Simulation summary

PbFCl-type barium fluorochloride
functional: SCAN
vL: 4.17 km/s
S-wave velocity VS: 2.20 km/s
θD: 257 K

hcp thulium
functional: LAK
vL: 3.28 km/s
S-wave velocity VS: 1.98 km/s
θD: 205 K
experiment: longitudinal speed of sound = 3.02 km/s, transverse speed of sound = 1.809 km/s (293 K), Debye temperature = 200 K (low-temperature limit)

cubic silicon nitride
functional: rVV10
vL: 12.4 km/s
S-wave velocity VS: 7.89 km/s
θD: 1248 K
experiment: longitudinal speed of sound = 12.55 km/s (cubic spinel (gamma), ceramic, Brillouin scattering), transverse speed of sound = 7.84 km/s (cubic spinel (gamma), ceramic, Brillouin scattering); Si3N4 (phase not stated): Debye temperature = 1248 K

corundum-type Ti2O3 (R-3c)
functional: optB86b-vdW
vL: 8.62 km/s
S-wave velocity VS: 4.38 km/s
θD: 671 K
experiment: longitudinal speed of sound = 8.523 km/s (α-Al2O3 type, 300 K, Hill average of single-crystal constants, ultrasonic pulse), transverse speed of sound = 4.529 km/s (α-Al2O3 type, 300 K, Hill average of single-crystal constants, ultrasonic pulse), Debye temperature = 689.6 K (α-Al2O3 type (trigonal), single crystal, 300 K, from elastic constants, from Hill average moduli, ultrasonic pulse)

hcp Ru (P63/mmc)
functional: optB88-vdW
vL: 6.83 km/s
S-wave velocity VS: 3.97 km/s
θD: 546 K
experiment: longitudinal speed of sound = 6530 m/s, transverse speed of sound = 3740 m/s, or 3.74 km/s (hcp), Debye temperature = 580 K (A3)

YLF (No. 88)
functional: r2SCAN+D3
vL: 5.77 km/s
S-wave velocity VS: 2.88 km/s
θD: 418 K

YBCO (Ba2YCu3O7)
functional: r2SCAN
vL: 5.76 km/s
S-wave velocity VS: 3.19 km/s
θD: 442 K
experiment: longitudinal speed of sound = 4.2 km/s (ceramic, 300 K), transverse speed of sound = 2.6 km/s (ceramic, 300 K), Debye temperature = 375 K (calorimetric)

cubic cobalt diselenide
functional: BLYP
vL: 4.48 km/s
S-wave velocity VS: 2.60 km/s
θD: 326 K
experiment: Debye temperature = 345 K (calorimetric, low-temperature specific heat)

Pt (Fm-3m)
functional: vdW-DF2
vL: 3.32 km/s
S-wave velocity VS: 1.17 km/s
θD: 152 K
experiment: longitudinal speed of sound = 3.96 km/s (polycrystal, 293 K), transverse speed of sound = 1.67 km/s (polycrystal, 293 K), Debye temperature = 230 K (fcc)

monoclinic copper germanium sulfide
functional: optB86b-vdW
vL: 5.23 km/s
S-wave velocity VS: 2.71 km/s
θD: 338 K
experiment: longitudinal speed of sound = 5.66 km/s (298 K, ultrasonic), Debye temperature = 252 K

grossular (Ca₃Al₂Si₃O₁₂)
functional: SCAN
vL: 9.39 km/s
S-wave velocity VS: 5.49 km/s
θD: 832 K
experiment: longitudinal speed of sound = 9.331 km/s (295 K, Voigt-Reuss-Hill average of measured elastic constants), transverse speed of sound = 5.43 km/s (grossular (garnet)), Debye temperature = 824 K (grossular garnet, 300 K)

fluorite-type lutetium dihydride (No. 225)
functional: revPBE+D3
vL: 4.31 km/s
S-wave velocity VS: 2.54 km/s
θD: 384 K
experiment: Debye temperature = 361 K

fluorite-type cobalt disilicide (No. 225)
functional: revPBE
vL: 7.32 km/s
S-wave velocity VS: 3.67 km/s
θD: 517 K
experiment: Debye temperature = 520 K (calorimetric, low-temperature specific heat)

indium antimonide
functional: LAK
vL: 3.58 km/s
S-wave velocity VS: 2.06 km/s
θD: 201 K
experiment: longitudinal speed of sound = 3.59 km/s (293 K), transverse speed of sound = 1.91 km/s (293 K), Debye temperature = 200 K (zincblende, 0 K)

lutetium iron oxide (LuFe₂O₄) (No. 166)
functional: BLYP
vL: 5.73 km/s
S-wave velocity VS: 2.89 km/s
θD: 413 K

Tl2Ba2CaCu2O8 (I4/mmm)
functional: r2SCAN+U
vL: 4.73 km/s
S-wave velocity VS: 2.62 km/s
θD: 351 K
experiment: Debye temperature = 250 K (calorimetric, low-temperature limit, approximate)

tetragonal thallium indium ditelluride
functional: optB88-vdW
vL: 2.43 km/s
S-wave velocity VS: 1.37 km/s
θD: 140 K
experiment: Debye temperature = 148 K (TlSe type)

half-Heusler titanium nickel tin (No. 216)
functional: r2SCAN+D3
vL: 5.80 km/s
S-wave velocity VS: 3.28 km/s
θD: 423 K
experiment: Debye temperature = 417 K (calorimetric, low-temperature specific heat)

rutile manganese(II) fluoride (No. 136)
functional: RPBE
vL: 5.43 km/s
S-wave velocity VS: 2.69 km/s
θD: 363 K
experiment: longitudinal speed of sound = 5.71 km/s (rutile, polycrystal), transverse speed of sound = 2.804 km/s (rutile, 298 K, isotropic Hill average from single-crystal elastic constants, resonance), Debye temperature = 392.4 K (rutile, 293 K, from elastic constants, Hill average of single-crystal constants, pulse ultrasonic)

LaTi2Al20 (Fd-3m)
functional: LAK
vL: 7.60 km/s
S-wave velocity VS: 4.62 km/s
θD: 588 K

Mn5Si3-type Zr₅Si₃
functional: revTPSS
vL: 6.61 km/s
S-wave velocity VS: 3.93 km/s
θD: 485 K
experiment: Debye temperature = 434 K (calorimetric, low-temperature specific heat)

lanthanum nickel carbide (No. 38)
functional: BLYP
vL: 5.71 km/s
S-wave velocity VS: 3.25 km/s
θD: 436 K
experiment: Debye temperature = 445 K (orthorhombic Amm2, calorimetric, low-temperature specific heat)

LuCoC2 (Amm2)
functional: optB86b-vdW
vL: 5.84 km/s
S-wave velocity VS: 3.32 km/s
θD: 485 K
experiment: Debye temperature = 444 K (orthorhombic CeNiC2-type, calorimetric, low temperature specific heat)

lutetium nickel silicide (LuNiSi₃) (No. 65)
functional: revPBE
vL: 5.88 km/s
S-wave velocity VS: 3.50 km/s
θD: 455 K

rutile CrO2 (P42/mnm)
functional: PBE+D3
vL: 9.02 km/s
S-wave velocity VS: 4.89 km/s
θD: 753 K

hcp zinc
functional: OFR2
vL: 4.22 km/s
S-wave velocity VS: 2.36 km/s
θD: 308 K
experiment: longitudinal speed of sound = 4210 m/s (rolled), transverse speed of sound = 2353 m/s, or 2.353 km/s (hcp, polycrystal), Debye temperature = 310 K (hexagonal)

rhombohedral bismuth selenide
functional: r2SCAN+D3
vL: 2.82 km/s
S-wave velocity VS: 1.64 km/s
θD: 170 K
experiment: Debye temperature = 182 K (calorimetric, low-temperature specific heat)

C15 HfZn2 (Fd-3m)
functional: r2SCAN+D3
vL: 4.67 km/s
S-wave velocity VS: 2.74 km/s
θD: 360 K
experiment: Debye temperature = 289 K (calorimetric, low-temperature thermal measurement)

rock-salt PbTe (Fm-3m)
functional: revPBE+D3
vL: 3.10 km/s
S-wave velocity VS: 1.81 km/s
θD: 173 K
experiment: longitudinal speed of sound = 2900 m/s (NaCl type), transverse speed of sound = 1610 m/s (300 K, ultrasonic pulse-echo), Debye temperature = 125 K (cubic, single crystal)

hcp Cd (P63/mmc)
functional: OFR2
vL: 3.12 km/s
S-wave velocity VS: 1.66 km/s
θD: 190 K
experiment: longitudinal speed of sound = 2.78 km/s (plate (bulk) velocity), transverse speed of sound = 1.5 km/s (293 K, isotropic solid), Debye temperature = 168 K (from elastic constants)

chalcopyrite copper gallium diselenide
functional: MS2
vL: 4.44 km/s
S-wave velocity VS: 2.35 km/s
θD: 278 K
experiment: Debye temperature = 262 K (extrapolated to 0 K)

vanadium aluminum carbide MAX phase
functional: optB86b-vdW
vL: 8.52 km/s
S-wave velocity VS: 5.23 km/s
θD: 753 K
experiment: longitudinal speed of sound = 7.989 km/s (polycrystal, ultrasonic speeds of sound), transverse speed of sound = 4.913 km/s (polycrystal, ultrasonic speeds of sound), Debye temperature = 658 K (211 MAX phase, calorimetric)